Compound; Space group; Method; Bulk modulus B [GPa]; expt.
Cu2ZnGeTe3S; Cm; r2SCAN+rVV10; 63; -
La4LiO10ScTi; P2_1; r2SCAN; 100; -
Cu2Y; Imma; r2SCAN; 87; -
NiTi2S4; C2/m; r2SCAN; 79; -
Mn22IrB6; Fm-3m; r2SCAN; 124; -
CeCl3K; Pnma; r2SCAN+U; 21; -
MnP-type AsCo; -; r2SCAN; 162; bulk modulus = 123 GPa (MnP-type orthorhombic, high-pressure diffraction)
CsRb5Te3; Pnma; PBEsol; 12; -
double perovskite ErO6RuSr2; -; r2SCAN; 155; -
Ta3MoMn4; Im-3m; r2SCAN; 261; -
CCoCr3NiSi; F-43m; r2SCAN; 191; -
tetradymite-type Bi2Te2Se; R-3m; r2SCAN+rVV10; 30; Bi2Te2Se (alloy, R-3m): bulk modulus = 38.3 GPa (synchrotron powder diffraction)